According to PBEsol, the PbCrO₄(010) surface [Cmmm] (6.7 Å slab) has a density of states within about 0.2 eV of the Fermi level of 0.430 states/eV per atom, a spin polarisation near the Fermi level of 81.91 % and a largest spin moment on one atom of 1.844 μB.
At the SevenNet-0 (machine-learned potential) level, Ta2NbVO8 [C222] shows a volume of 13.3 Å³ per atom.
At the LDA (VWN) level, Ta₆CN₂ [P312] shows a density of states within about 0.4 eV of the Fermi level of 0.309 states/eV per atom.
At the PET-OMat-S (machine-learned potential) level, Ti₂Ga [P6₃/mmc] shows a formation energy of -0.41 eV per atom. In experiments on it, the formation enthalpy is -117 kJ/mol (give or take 0.015, by high-temperature direct synthesis calorimetry).
At the PET-MAD-S 1.6 (machine-learned potential) level, TiNbN₂ [I4₁/amd] shows a volume of 10.2 Å³ per atom.
According to PBEsol, the HfTiNbN₃(110) surface [I4mm] (6.6 Å slab) has a calculated band gap of 0.00 eV.
At the PBE level, the WGeSi(100) surface [I4mm] (8.2 Å slab) shows a mean distance to the nearest neighbour of 2.597 Å, a distance between the film's outermost nuclei of 6.785 Å and a shortest distance between two atoms of 2.519 Å.
According to EAM (force field), FeMo [Pm3̄m] has a volume of 13.6 Å³ per atom.
According to TASK, F at the O position (F_O) in CaRh₂O₄ [Fd3̄m] (12.5% F-doped) has a net spin moment of the cell of 1 μB and a largest spin moment on one atom of 0.799 μB.
According to PBE, the hexagonal ZnSe(101̄0) surface (7.0 Å slab) has a surface energy of 0.27 J/m². When ZnSe (F-43m) is measured, the surface energy is 0.6 J/m² ((110) face, fracture energy, fracture experiments).
According to PBEsol, the Ta₃CN₂(010) surface [Amm2] (9.2 Å slab) has a work function of 4.50 eV.
At the optB86b-vdW level, a neutral S-on-Mo antisite (next to 6 S) in W2Mo2S7Se [Pm] (24-atom cell, from the pure elements) (remark: doubtful: it includes the strain energy of another functional's geometry) shows a formation energy of 5.90 eV.
According to PBEsol, TaMoS₃Se [P3m1] (remark: doubtful) has a density of states within about 0.4 eV of the Fermi level of 0.344 states/eV per atom.
According to PBEsol, the (110) surface of WMoN [Imma] (4.5 Å film) has a surface energy of 3.07 J/m².
According to LDA, a neutral Ga vacancy defect (v_Ga) (site 2 of 4) in InGa₄AlN₆ [Cm] (36-atom simulation cell) has a mean outward shift of the defect site's first shell of neighbours of 0.178 Å and a largest shift of a host atom of 0.217 Å.
At the LDA level, a neutral Ge vacancy in Mg2TiGeO6 [R3] (40-atom cell) shows a mean outward shift of the defect site's first shell of neighbours of 0.239 Å and a largest shift of a host atom of 0.304 Å.
At the LDA level, InGa₂P₃ [Imm2] shows a calculated smallest direct gap of 1.138 eV.
At the PET-OMat-S (machine-learned potential) level, TaVP₂O₁₀ [Cm] shows a transverse speed of sound in a polycrystal of 2.789 km/s and an elastic Debye temperature of 392.7 K.
According to PBEsol, a two-dimensional crystal of SnGeHf₂O₆ (remark: doubtful) has an ionization potential of 5.91 eV.
According to r²SCAN, the Si(001) surface (5.4 Å film with H-terminated surfaces) has an electron affinity of 3.31 eV.
At the r²SCAN level, a (100)-oriented surface of costibite (CoSbS) (9.1 Å slab) (remark: doubtful: it includes the strain energy of another functional's geometry) shows a surface energy of 1.20 J/m².
At the HSE06@PBE level, a sheet of In4Ga4Se3STe4 (remark: doubtful) shows an electron affinity of 3.62 eV.
At the HSEsol level, Mg₆SiSnGe [Imm2] shows a calculated band gap of 0.47 eV.
According to HSE06@PBE, N at the O position (N_O) in rutile GeO₂ [P4₂/mnm] (-2% (001) epitaxial strain, dopant fraction 1/16) (remark: doubtful) has a calculated widest gap near the Fermi level of 2.742 eV. In the lab, undoped GeO2 (rutile, P42/mnm) shows a band gap of 4.68 eV (10 K, optical absorption).
According to PBEsol, the InGaZnO₄(112̄0) surface [R3m] (5.0 Å slab) (remark: doubtful: the cells may differ in a second way, such as a distortion that only some of them made, so their differences needn't come from the stated change) has an ionization potential of 5.85 eV.
According to PBE, the PbGe(110) surface [F4̄3m] (9.1 Å slab) has a mean distance to the nearest neighbour of 2.777 Å, a distance between the film's outermost nuclei of 7.553 Å and a shortest distance between two atoms of 2.753 Å.
At the PBE level, ordered Ge₂.₅Si₀.₅N₄ [I4̄] shows a lattice constant a of 6.854 Å and a lattice constant c of 6.793 Å.
At the PBE level, Ag₅Bi [R32] shows a density of states within about 0.4 eV of the Fermi level of 0.314 states/eV per atom.
At the PBE level, the β-SiC(110) surface (20.1 Å film with H-terminated surfaces) shows a calculated smallest direct gap of 1.599 eV. When bulk SiC (3C, F-43m) is measured, the smallest direct gap is 6.0 eV (298 K).
According to HSE06@PBE, the LaYO₃(010) surface [C2/m] (3.8 Å slab) has a calculated smallest direct gap of 4.332 eV.
At the PBE level, the Ni(111) surface (8.0 Å slab) shows a net magnetic moment of 0.64 μB per atom.
According to PBE, a neutral Ti-on-Mo antisite in TiMoN2 [P-6m2] (36-atom cell) has a density of states within about 0.4 eV of the Fermi level of 0.354 states/eV per atom.